DFT results

Calculations on TiSc2SbO6 (space group R3) with DFT (PBEsol) yield a V/N of 12.1 Å³/atom.
Calculations on GaV3C (space group Pm-3m) with TPSS yield a V/N of 12.5 Å³/atom.
Calculations on Zn3Pt4Mg (space group I4/mmm) with SOGGA yield a V/N of 14.1 Å³/atom.
Experiment gives unstrained SiSe2 (Ibam) a volume of 28.25 Å³/atom (diffraction). With r²SCAN+rVV10, we obtain for silicon diselenide (space group P-3m1) (+0.75% isotropic strain within the (0001) plane) a V/N of 21.9 Å³/atom.
Calculations on BaLi2SiSTeSe2 (space group Cm) with hybrid DFT (HSE06) yield a V/N of 26.0 Å³/atom.
With DFT (PBEsol), we obtain for Heusler GaMnCo2 a V/N of 11.2 Å³/atom.
With hybrid DFT (HSE06), we obtain for WScO4 (space group Cmmm) a V/N of 11.5 Å³/atom.
Calculations on RhNiCsCl6 (space group P-31m) with r²SCAN+rVV10 yield a V/N of 28.3 Å³/atom.
With DFT (PBEsol), we obtain for Mn6Fe3Co2Ni (space group Cm) (+1.5% biaxial strain in the (001) plane) a V/N of 10.3 Å³/atom.
In experiments on unstrained CuSrSF (P4/nmm), the volume is 16.94 Å³/atom (diffraction). With hybrid DFT (HSE06), we obtain for CuSrSF (space group P4/nmm) (-3.6% axial strain in the [001] direction) a V/N of 16.8 Å³/atom.
Calculations on Sc2GeO4 (space group R-3m) (at a pressure of 1.5 GPa) with DFT (PBEsol) yield a V/N of 12.6 Å³/atom.
With DFT (r2SCAN), we obtain for Cd3BeS2Te2 (space group R3m) a V/N of 27.0 Å³/atom.
Calculations on Pt2VSnSe8 (space group P2/m) with r²SCAN+rVV10 yield a V/N of 22.3 Å³/atom.
Calculations on Cu3WTi4 (space group P4/mmm) with EAM (force field) yield a V/N of 15.3 Å³/atom.
With HSE03, we obtain for Mn4HfTi (space group P-3m1) a V/N of 12.9 Å³/atom.
With DFT (PBEsol), we obtain for InScNa2Cl6 (space group R3) a V/N of 26.4 Å³/atom.
When CsUF6 (R-3) is measured, the volume is 19.58 Å³/atom (diffraction). Calculations on cesium hexafluorouranate(V) (space group R-3) with HISS yield a V/N of 20.8 Å³/atom.
With WC, we obtain for InAu6Sb (space group I4/mmm) a V/N of 18.9 Å³/atom.
With MACE-MPA-0 (machine-learned potential), we obtain for Zr2TiPt4Si4 (space group Immm) (+1.2% uniaxial strain along [010]) a V/N of 16.3 Å³/atom.
In the lab, KTaO3 (Pm-3m) at ambient pressure shows a volume of 12.69 Å³/atom (298 K, diffraction). Calculations on KTO (space group Pnma) (at a pressure of 3 GPa) with hybrid DFT (HSE06) yield a V/N of 14.7 Å³/atom.
Calculations on Ir2Ti4Si3Ge (space group Immm) with PET-OMat-S (machine-learned potential) yield a V/N of 15.0 Å³/atom.
Calculations on Au5AgP (space group P4/mmm) with OFR2 yield a V/N of 17.5 Å³/atom.
In experiments on MgGeO3 (C2/c), the volume is 10.88 Å³/atom (293 K, diffraction). Calculations on magnesium metagermanate (space group P21/m) with rev-vdW-DF2 yield a V/N of 12.3 Å³/atom.
With DFT (r2SCAN), we obtain for Pb4Cs4I3Cl9 (space group Pm) (+1% isotropic strain within the (100) plane) a V/N of 37.7 Å³/atom.
Calculations on NiAgCu5 (space group R3m) (-1% biaxial strain in the (0001) plane) with EAM (force field) yield a V/N of 12.5 Å³/atom.
With hybrid DFT (HSE06), we obtain for Mo5Nb2 (space group C2/m) (+3% isotropic strain within the (001) plane) a V/N of 16.6 Å³/atom.
With DFT (PBEsol), we obtain for Cd3Be2SSe4 (space group Imm2) a V/N of 22.5 Å³/atom.
Calculations on MoRbTeO6 (space group P312) with DFT (PBEsol) yield a V/N of 16.9 Å³/atom.
Calculations on SnTi2SiO8 (space group Imm2) with DFT (r2SCAN) yield a V/N of 10.2 Å³/atom.
Calculations on Pd6SbTe2 (space group I4mm) (at a pressure of 5 GPa) with PET-OMat-S (machine-learned potential) yield a V/N of 18.6 Å³/atom.
With rev-vdW-DF2, we obtain for Ga2InAu2 (space group P63/mmc) a V/N of 20.7 Å³/atom.
With vdW-DF3-opt2, we obtain for NiRhSr2Si2 (space group P-4m2) a V/N of 22.9 Å³/atom.